formula  symmetry  system  functional  remark  result  experiment
orthorhombic Ga2NSb  Pmc2_1, #26  P = 8 GPa  PBEsol  without LO-TO splitting  highest phonon wavenumber at q = 0 (without LO–TO splitting) 612 1/cm  -
hexagonal ZrAuGa  P-6m2, #187  -  r2SCAN  -  average volume per atom 18.5 Å^3/atom  -
KCN  Cc  -  PBEsol  -  ρ 1.594 g/cm3; mean distance to the closest neighbouring atom 1.725 Å; conventional-cell β 107.0 degrees  KCN (cubic, Fm-3m): density 1.52 g/cm³
cubic ScZrZn2  Fm-3m, #225  -  HSE06  -  K_0 94 GPa  -
Tl3IBr2  Immm  -  r2SCAN  -  formation enthalpy -0.99 eV per atom  -
AgMg2GaS4  I-42m  -  PBEsol  -  static dielectric constant ε_0 7.9  -
tetragonal PbZnTe2  P-4m2, #115  -  HISS  -  conduction-band effective mass 0.74 m_0  -
orthorhombic CrB  -  -  PBEsol  -  average volume per atom 8.1 Å^3/atom  volume 8.55 Å³/atom (diffraction)
AlB2-type MgB2  P6/mmm  +4.5% shear strain between [1-100] and [11-20]  CHGNet 0.3.0 (machine-learned potential)  -  wavenumber of the lowest-lying optical phonon at the Brillouin zone centre (negative if imaginary) 222.1 1/cm  -
tetragonal KLi2VO4  I-42m, #121  P = 2.5 GPa  r2SCAN  -  wavenumber of the lowest-lying optical phonon at the Brillouin zone centre (negative if imaginary) 165.5 1/cm; mean high-frequency relative permittivity 3.109; direction-averaged n(0) 1.763; refractive index difference n_e − n_o 0.040  -
trigonal TiNb2CN2  P3m1, #156  -  r2SCAN+SOC  -  highest spin magnetic moment among all atomic sites 0.434 μB; highest atom-resolved orbital moment m_L in absolute value 0.008 μB  -
Ag2ZnSiS4  Pmn21  -1% biaxial strain in the (001) plane  B1WC  -  theoretical E_g 2.47 eV  unstrained Ag2ZnSiS4 (Pc): optical gap 3.28 eV
monoclinic K2MgZnSTe2  Cm, #8  -  PBEsol  -  wavenumber of the lowest-lying optical phonon at the Brillouin zone centre (negative if imaginary) 57.30 1/cm; mean high-frequency relative permittivity 5.204; direction-averaged n(0) 2.281  -
orthorhombic SiS  Cmc2_1, #36  -  rVV10  without LO-TO splitting  highest phonon wavenumber at q = 0 (without LO–TO splitting) 568 1/cm  -
MgCd4S5  R3m  -3.6% biaxial strain in the (11-20) plane  PET-MAD-S 1.6 (machine-learned potential)  -  average volume per atom 24.0 Å^3/atom  -
orthorhombic Rb4AuI3  Cmmm, #65  P = 4 GPa  r2SCAN  -  theoretical E_g 3.75 eV  -
orthorhombic HfNb5Pd2  Immm, #71  +2% isotropic strain within the (100) plane  HSE06  -  theoretical E_g 0.00 eV  -
Mg2CuGaSe4  I-42m  -  LDA  -  theoretical min. direct gap 0.886 eV  -
monoclinic Zr4Pt4PbGeSn2  Cm, #8  -  PBEsol  doubtful  static dielectric constant ε_0 21.7  -
orthorhombic BaSrZn3O5  Amm2, #38  -  HSE06  doubtful  theoretical min. direct gap 1.884 eV  -
Ca2RhAuN  P4/mmm  -  HSE06  -  density of electronic states g(E) within roughly 0.2 eV on either side of the Fermi level 0.317 states/eV per atom; VRH shear modulus G 45.92 GPa; Young's modulus E in the Hill approximation 116.7 GPa; stiffness matrix element C11 129.5 GPa; stiffness matrix element C12 28.80 GPa; stiffness matrix element C13 46.08 GPa  -
orthorhombic MoS3  Imma, #74  +1% isotropic strain within the (001) plane  r2SCAN  -  average volume per atom 19.4 Å^3/atom  -
orthorhombic KNa2SbS2Se2  Fmm2, #42  -  r2SCAN+D3(BJ)-ATM  -  conduction-band effective mass 0.90 m_0  -
orthorhombic Cu3VS2Te2  Cmm2, #35  -  DD-RSH-CAM  -  theoretical min. direct gap 1.696 eV  -